DFT results

According to LDA, Ga₂S₂Se (Cc) (-1% (001) biaxial strain) has a volume of 21.5 Å³/atom. According to DD-RSH-CAM, Sn₅PbSiO₈ (Imm2) has a calculated band gap of 2.61 eV. At the HSE06 level, La₄CuIn (P4/mmm) (remark: doubtful: it relaxed to a cell whose proportions differ from the given one's by over 8%) shows a lowest optical phonon at the zone centre (negative if imaginary) of 35.70 cm⁻¹. At the PBEsol level, half-Heusler TiRhSb (F-43m) shows a mean electron mass of 0.62 m_e. According to r2SCAN, V₂GaC (R3m) has a lattice constant a of 2.898 Å, a lattice constant c of 19.39 Å, a density of 6.489 g/cm³ and a mean distance to the nearest neighbour of 2.178 Å. When V2GaC (P63/mmc) is measured, the density is 6.39 g/cm³ (theoretical density from lattice parameters). According to r2SCAN, hcp gold (-0.5% uniaxial deformation along [112̄0]) (remark: doubtful: the k-mesh, or the interpolation on it, may be too coarse) has a lattice constant c of 4.879 Å and a mean transverse strain of 0.178 %. Experiment gives unstrained Au (P63/mmc) a = 2.9, c = 4.88 Å (diffraction). At the rVV10 level, Ti3SSe5 (P3m1) (remark: without LO-TO splitting) shows a top optical phonon of 328 cm-1. According to r2SCAN+D3(BJ), Nb₃S₅Te (Cm) has a bulk modulus of 46 GPa. At the PBEsol level, LiCa2PO (P4/mmm) shows a lowest optical phonon at the zone centre (negative if imaginary) of 116.5 cm⁻¹. At the r2SCAN level, K₂PbSnSb₂ (P3m1) shows a lowest optical phonon at the zone centre (negative if imaginary) of 30.45 cm⁻¹. At the QSGW level, zinc-blende ZnS (F-43m) (-0.8% biaxial strain in the (110) plane) shows a calculated smallest direct gap of 4.165 eV. Experimentally, unstrained ZnS (cubic, F-43m) has a band gap of 3.67 eV (298 K). According to r2SCAN, SrCa2Ag (P4mm) has a volume of 36.4 Å³/atom. At the r2SCAN level, GaAlB₃N₅ (R3m) (+1.5% (0001) biaxial strain) shows a static permittivity of 10.5. According to r2SCAN+rVV10+SOC, ordered Mg₀.₄Zn₀.₆S₀.₂Te₀.₈ (R3m) has an energy of formation of -0.74 eV/atom. At the LDA level, Rb2SCl6 (Fm-3m) (on the lattice of Rb2SeCl6) shows a static permittivity of 8.5. According to mBEEF, NH4At (Imm2) has a volume of 17.6 Å³/atom. At the vdW-DF3-opt1 level, C4N6 (Cmce) shows a lowest optical phonon at the zone centre (negative if imaginary) of 54.93 cm⁻¹. According to SevenNet-l3i5 (machine-learned potential), La₆BiAsO₁₂ (R3̄) (remark: doubtful: the cell and its end members may not have kept one structure) has an energy of mixing from La3BiO6 and La3AsO6 in the R-3 structure of -20.89 meV/atom. At the r2SCAN level, Ti₂HgI₄ (C2/m) shows a density of 5.359 g/cm³, a mean distance to the nearest neighbour of 2.928 Å, a lattice constant a of 19.95 Å, a lattice constant b of 3.740 Å, a lattice constant c of 6.680 Å and a β of the conventional cell of 91.45 °. According to r2SCAN, Sc₃ZrO (Pm3̄m) (with the lattice vectors of Y₃ZrO) has a density of states within about 0.2 eV of the Fermi level of 1.841 states/eV per atom. According to PBEsol, LaCuSnS3 (P21/m) (-2% biaxial strain in the (001) plane) has a static permittivity of 28.5. At the WC level, NbPt₃ (Pm3̄m) (with the lattice vectors of NbRh₃) shows a density of states within about 0.2 eV of the Fermi level of 1.230 states/eV per atom and a mean Fermi velocity of 2.775 10⁵ m/s. According to r2SCAN+SOC, Mg₂AgGaTe₄ (I4̄2m) has a mean electron mass of 0.16 m_e. According to revPBE0+SOC, BeCuGaTe₃ (Cm) has a calculated smallest direct gap of 2.070 eV.